DFT results

We ran SCAN+rVV10 on Ga2AlB3N2P4 (space group Cm) (-0.75% biaxial strain in the (001) plane) and found that its theoretical bandgap energy is 0.3 eV.
When Cu4SnSiS6 (space group Cm) (-1.2% biaxial strain in the (001) plane) is calculated with GW (G0W0 from PBEsol), the theoretical bandgap energy is 0.9 eV. Measurements on unstrained Cu2Sn0.5Si0.5S3 (alloy, Cc) find a band gap of 1.4 eV.
When H4 La4 S2 Se1 Te1 (space group C2/m) (+1.6% biaxial strain in the (001) plane) is calculated with TPSSh, the theoretical bandgap energy is 2.6 eV.
We ran PBEsol on Ag3 Cu1 (space group P4/mmm) and found that its theoretical bandgap energy is 0.0 eV.
When Au1 N1 Ti3 (space group Pm-3m) (+3% biaxial strain in the (001) plane, other dimensions held) is calculated with r2SCAN+D3(BJ)-ATM, the theoretical bandgap energy is 0.0 eV.
We ran HSE06 on Re1 Rh1 Zr2 (space group P4/mmm) (on the lattice of Zr2FeRh) and found that its theoretical bandgap energy is 0.0 eV.
We ran PBEsol+D3(BJ) on Al1 Ga1 P1 Sb1 (space group Pmm2) (+2% biaxial strain in the (010) plane) and found that its theoretical bandgap energy is 0.0 eV.
We ran LDA on O7 Sc2 Si2 (space group P2<sub>1</sub>/c) and found that its theoretical bandgap energy is 4.5 eV.
When Sn2Be2SSe3 (space group P3m1) is calculated with LDA (remark: doubtful: the gap is so narrow that the bands may be crossed or inverted), the theoretical bandgap energy is 0.1 eV.
We ran v2-sregTM on TaTi2SiC4 (space group P3m1) (at 4.5 GPa) and found that its theoretical bandgap energy is 0.0 eV.
When Ge4 S1 Se1 Te2 (space group Pm) is calculated with rVV10, the theoretical bandgap energy is 0.7 eV.
When Mg1 Pd1 Rh1 Y1 (space group F-43m) is calculated with M06-SX, the theoretical bandgap energy is 0.0 eV.
When β-HgS is calculated with vdW-DF-C09, the theoretical bandgap energy is 0.0 eV. When HgS (F-43m) is measured, the optical gap is 0.54 eV (film, absorption edge from transmission and reflection).
We ran r2SCAN+rVV10 on Au4 Li1 Ni1 (space group P4/mmm) and found that its theoretical bandgap energy is 0.0 eV.
We ran HSE06 on As1 B1 Ga3 P3 (space group Amm2) and found that its theoretical bandgap energy is 1.5 eV.
When Cd1 Te3 Zn2 (space group P3m1) is calculated with LDA, the theoretical bandgap energy is 0.6 eV.
When As1 Ga3 Sb2 (space group P3m1) is calculated with optPBE-vdW, the theoretical bandgap energy is 0.0 eV.
When Ge3 Te8 Ti1 (space group P2) is calculated with HSE06, the theoretical bandgap energy is 0.0 eV.
We ran HSE06 on Cs2 Mg2 O7 Si2 (space group P-31m) and found that its theoretical bandgap energy is 6.2 eV.
When CsCo2P2 (space group I4/mmm) (+1.6% uniaxial strain along [001]) is calculated with LDA, the theoretical bandgap energy is 0.0 eV.
When Pb2Sn2Se2TeS (space group Cm) (+0.8% uniaxial strain along [010]) is calculated with HSE06, the theoretical bandgap energy is 0.6 eV.
We ran WC on Pt2 Rh1 Sn1 (space group P4/mmm) (+1.2% uniaxial strain along [110]) and found that its theoretical bandgap energy is 0.0 eV.
When Ga1 In2 N3 (space group P-3m1) (at 20 GPa) is calculated with DD-r2SCANH, the theoretical bandgap energy is 2.3 eV.
When O3 Si1 Zn1 (space group Pm-3m) is calculated with PBEsol, the theoretical bandgap energy is 0.0 eV.
When Cl3 H1 Rb4 (space group Cmmm) (at 6 GPa) is calculated with LDA, the theoretical bandgap energy is 3.7 eV.
We ran HSE06 on Br4 I2 K2 Te1 (space group C2/m) and found that its theoretical bandgap energy is 2.4 eV.
We ran r2SCAN-L on Cu2 In4 Ni1 (space group R-3m) (+3% biaxial strain in the (0001) plane) and found that its theoretical bandgap energy is 0.0 eV.
When K2TlInCl8 (space group I-4) is calculated with LDA, the theoretical bandgap energy is 2.3 eV.
When beta1-Cu<sub>3</sub>Al (+2% biaxial strain in the (111) plane) is calculated with HSE06, the theoretical bandgap energy is 0.0 eV.
When Ca1 La2 O6 Sn1 (space group R-3) (on the lattice of La2PbSnO6) is calculated with HSE06, the theoretical bandgap energy is 5.1 eV.
We ran HSE06 on B2 Fe1 Pt3 (space group Fmm2) and found that its theoretical bandgap energy is 0.0 eV.
When ordered MgS<sub>0.5</sub>Se<sub>0.5</sub> (space group P-4m2) (+2.4% uniaxial strain along [001], other dimensions held) is calculated with r2SCAN, the theoretical bandgap energy is 3.4 eV.